HSE06, as a correction to r²SCAN run on triclinic Ca3Al3N5 in P-1, (10-1) face finished: E_vac − EC (HSE06) = -0.10 eV, HSE06 ionisation potential (IP) for the lowest-energy facet = 3.72 eV
HSE06 with spin-orbit coupling run on rhombohedral Cd5SeS4 in R3m finished: Rashba character of the spin texture around the conduction band minimum in HSE06 = 0.00 %, HSE06 VBM valley splitting = 0.000 meV, Eg^dir − Eg (HSE06+SOC) = 0.00 eV
r²SCAN+U run on α-FeSO4 finished: mean atomic volume = 12 A^3/atom; vs experiment: FeSO4 (Pnma): volume = 11.81 Å³/atom (293 K, diffraction)
r²SCAN+rVV10 run on Hg3Te2Se in Imm2 finished: crystal elongation from the Wulff construction = 1.21, flatness of the equilibrium crystal shape = 1.04, fractional area of the dominant set of symmetry-equivalent faces on the Wulff polyhedron = 52 %, weighted surface energy of the Wulff shape = 0.257 J/m2, formation energy of a 5 nm nanoparticle = -0.110 eV atom⁻¹, sphericity of the equilibrium crystal shape = 0.92
r2SCAN run on half-Heusler ErPdSb finished: ΔHf = -1.2 eV atom⁻¹
PBEsol run on orthorhombic CaCuIn2 in Cmcm, (170) face finished: vacuum work function = 3.3 eV
r2SCAN run on cubic Ni2VAl in Fm-3m, (111) face, ISPIN = 1 finished: vacuum work function = 4.6 eV
r2SCAN run on rhombohedral ThSc2Fe9 in R-3m, (10-17) face finished: vacuum work function = 3.8 eV
r2SCAN run on ZrHg3 in Pm-3m finished: calculated band gap = 0.0 eV; vs experiment: band gap = 0 eV (a metal, no gap)
r2SCAN run on cubic ZrTi3N in Pm-3m finished: crystal elongation from the Wulff construction = 1, flatness of the equilibrium crystal shape = 1, fractional area of the dominant set of symmetry-equivalent faces on the Wulff polyhedron = 59 %, weighted surface energy of the Wulff shape = 1.803 J/m2, formation energy of a 5 nm nanoparticle = -0.525 eV atom⁻¹, sphericity of the equilibrium crystal shape = 0.92
DD-r²SCANH with spin-orbit coupling run on Li2BaGeTe4 in I-42m finished: calculated band gap = 1.3 eV
r2SCAN run on cubic La2Sn2O7 in Fd-3m finished: bulk modulus B0 = 173 GPa; vs experiment: bulk modulus = 190 GPa (polycrystal, ultrasonic resonance)
HSE06 run on In8Te12S3 in C2/c finished: calculated band gap = 1.6 eV
r2SCAN run on Ta3SI3Br4 in P3m1 finished: electronic part of the relative permittivity at the r²SCAN level = 6.91
the study of adsorption in HSE06 (starting from r²SCAN+rVV10's structures) run on tetragonal Ag2ZnSnTe4 in I-42m, (102) face, slab: large finished: ΔE_ads(CO) at the HSE06 level = -0.16 eV
r2SCAN run on Sc2CrF9 in P-3m1 finished: largest site-resolved magnetic moment = 2.39 Bohr magnetons, magnetic polarization J = 0.00 T, energy of the lowest non-ferromagnetic order relative to the ferromagnetic state = -1 meV per magnetic atom